Computed values

| formula | symmetry | system | functional | remark | result | lab value |
|---|---|---|---|---|---|---|
| Zr3Mn3Sn2 intermetallic | P-6m2 | lattice fixed to that of Ti3Mn3Sn2 | DFT-PBE | - | DOS near EF (about ±0.2 eV) 1.069 states/eV per atom; spin polarisation near the Fermi level -4.36 %; maximum spin magnetic moment on a single atom 2.325 μB | - |
| gold chloride (AuCl) | - | nanosheet, strained +0.5% along both in-plane axes | SCAN | doubtful | harmonic average of the effective mass of holes over crystal directions 0.498 m0 | - |
| barium strontium titanium oxide (BaSrTi2O6) | Amm2 | - | DFT-PBEsol | - | lattice parameter a 7.856 Å; b 5.594 Å; cell parameter along the c axis 5.606 Å; ρ_calc 5.617 g/cc; nearest-neighbor distance averaged over all atoms 2.067 Å | - |
| CSi2 | P3m1 | - | DFT-PBEsol | - | V/N 12.7 Å^3/atom | - |
| tungsten molybdenum selenide (WMoSe4) | P-6m2 | biaxially strained by +2.25% in the (0001) plane | rev-vdW-DF2 | - | calculated min. direct gap 1.061 eV | unstrained WMoSe4 (alloy, P63/mmc): smallest direct gap = 1.6 eV (80 K, reflectance) |
| HgCdSnSe2S2 | C2 | - | DFT-PBE | - | average electron effective mass 0.14 m0 | - |
| Fe3Co intermetallic | Pmm2 | - | rSCAN | doubtful: it includes the strain energy of another functional's geometry | heat of formation 0.58 eV per atom | - |
| SbGaNAs | Pm | - | PET-OMat-S (machine-learned potential) | - | heat of formation 0.14 eV per atom | - |
| InBAs2 | P3m1 | - | DFT-PBEsol | - | ρ_calc 5.662 g/cc; nearest-neighbor distance averaged over all atoms 2.227 Å; lattice parameter a 3.765 Å; cell parameter along the c axis 6.582 Å; mean first-shell distance at the As site 2.210 Å | - |
| CrMnSTe | P3m1 | - | revPBE | - | DOS near EF (about ±0.2 eV) 0.505 states/eV per atom; average vF 2.710 10⁵ m/s; spin polarisation near the Fermi level -70.18 %; maximum spin magnetic moment on a single atom 3.608 μB | - |
| tantalum silicide (TaSi2) | Fm-3m | - | DFT-PBE | doubtful | average vF 5.790 10⁵ m/s | - |
| zinc oxide (ZnO) | - | nanosheet | revPBE | - | EA 2.62 eV | - |
| MoW3 intermetallic | Fm-3m | biaxially strained by -1% in the (001) plane | PET-MAD-S 1.6 (machine-learned potential) | - | strain energy per atom 4.556 meV per atom; half-trace of the in-plane stress tensor (compression negative) -4.570 GPa | - |
| WMoSe2Te2 | P-6m2 | +1% biaxial strain in the (0001) plane, other dimensions held | HSE06@PBE | doubtful: the step to a band edge, which was taken from another method's bands, may not hold here | calculated min. direct gap 1.190 eV | - |
| SiGe3S8 | C2 | - | DFT-PBE | - | avg. NN distance at the S site (2 neighbors) 2.231 Å | - |
| TiSeTe | - | sheet | PET-OMAD-S (machine-learned potential) | without LO-TO splitting | highest phonon wavenumber at q = 0 (without LO–TO splitting) 286 1/cm | - |